Calculated properties

cubic perovskite strontium titanate, started as Pm-3m
functional: DFT (PBEsol)
Poisson's ratio (Hill average): 0.238
longitudinal speed of sound in a polycrystal: 8.139 km/s
transverse speed of sound in a polycrystal: 4.773 km/s
elastic Debye temperature: 691.5 K
expt.: Poisson's ratio = 0.237, longitudinal speed of sound = 8.029 km/s (perovskite, 298 K, Hill average of single-crystal elastic constants, ultrasonic pulse), transverse speed of sound = 4.778 km/s (perovskite, cubic, 298 K, Hill average of single-crystal constants, ultrasonic pulse), Debye temperature = 689.6 K (perovskite, cubic, 298 K, from elastic constants, Hill average of single-crystal constants, ultrasonic pulse)

Heusler MnNi2Sn (space group Fm-3m)
functional: r2SCAN meta-GGA
volume: 13.6 Å³/atom
expt.: volume = 13.85 Å³/atom (diffraction)

Hf3Zr3Al6C10 (space group P3m1), +1.5% biaxial strain in the (11-20) plane
functional: r2SCAN meta-GGA
density of states within about 0.4 eV of the Fermi level: 0.083 states/eV per atom
energy relative to the unstrained cell: 7.530 meV/atom
mean in-plane stress, positive in tension: 6.642 GPa

ZnO (space group F-43m)
functional: rigid-ion Morse (force field)
shear modulus (Hill average): 37.99 GPa
Young's modulus (Hill average): 105.2 GPa
elastic constant C11: 171.9 GPa
elastic constant C12: 141.4 GPa
elastic constant C44: 68.87 GPa
Poisson's ratio (Hill average): 0.384
expt.: ZnO (P63mc): shear modulus = 44.2 GPa, Young's modulus = 124 GPa (298 K), Poisson's ratio = 0.36 (polycrystal, 298 K)

Sr2BiNbO6 (space group P4/mmm)
functional: DFT (PBEsol)
volume: 15.0 Å³/atom

ordered W0.5Mo0.5Te2, 2D form
functional: HSE06@PBE
computed smallest direct gap: 1.599 eV

ordered Cs0.5K0.5F (space group R-3m), on the lattice of CsAgF2
functional: PW91
computed smallest direct gap: 6.251 eV

wurtzite indium antimonide, -2% biaxial strain in the (0001) plane
functional: AM05
lowest optical phonon at the zone centre (negative if imaginary): 30.33 cm⁻¹

PbGe4STe4 (space group R3m)
functional: rVV10
volume: 29.1 Å³/atom

Mn2ZrTiO6 (space group R3)
functional: SevenNet-l3i5 (machine-learned potential)
remark: not the ground state
bulk modulus: 148 GPa

PtPdSi2 (space group Pmn21), +2% biaxial strain in the (010) plane
functional: r2SCAN meta-GGA
volume: 15.3 Å³/atom

Ca4PSbO (space group I4mm), +1.6% biaxial strain in the (001) plane
functional: DFT (PBEsol)
hole mass (harmonic mean over directions): 0.328 m_e
energy relative to the unstrained cell: 4.658 meV/atom
mean in-plane stress, positive in tension: 1.953 GPa

CdHgZn2Se4 (space group P3m1)
functional: RPBE
computed band gap: 0.25 eV

MnFe2Ni9 (space group Cmmm), -1.5% biaxial strain in the (100) plane
functional: LAK
computed band gap: 0.00 eV

AlB3N4 (space group Imm2), at 2 GPa
functional: GFN1-xTB (tight binding)
volume: 10.2 Å³/atom

MoReTe4 (space group P-6m2), at 2 GPa
functional: optB88-vdW
computed band gap: 0.00 eV

full-Heusler LiPd2Ge
functional: r2SCAN meta-GGA
lowest optical phonon at the zone centre (negative if imaginary): 124.4 cm⁻¹

NbMoGe2Si2 (space group F222)
functional: DFT (PBE)
formation energy: -0.28 eV/atom

NaSbBr4, sheet, on the lattice of AgSbBr4
functional: DFT-LDA
computed smallest direct gap: 2.183 eV

zirconium germanate (ZrGeO4) (space group P-421m)
functional: DFT (PBE)
hole mass (harmonic mean over directions): 1.999 m_e

ordered Ta0.5Nb0.5N (space group Imm2)
functional: r2SCAN meta-GGA
density of states within about 0.2 eV of the Fermi level: 0.042 states/eV per atom

Ti2SnGeO8 (space group Cmm2), on the lattice of Si2SnGeO8
functional: TPSS
hole mass (harmonic mean over directions): 1.434 m_e

2H-zinc sulfide, started as wurtzite
functional: DFT (PBEsol)
computed band gap: 2.49 eV
expt.: band gap = 3.91 eV (2H, 2 K, gap at Gamma)

γ-silicon nitride
functional: revPBE
computed band gap: 3.46 eV
expt.: band gap = 4.8 eV (cubic spinel, powder, soft X-ray absorption and emission spectroscopy)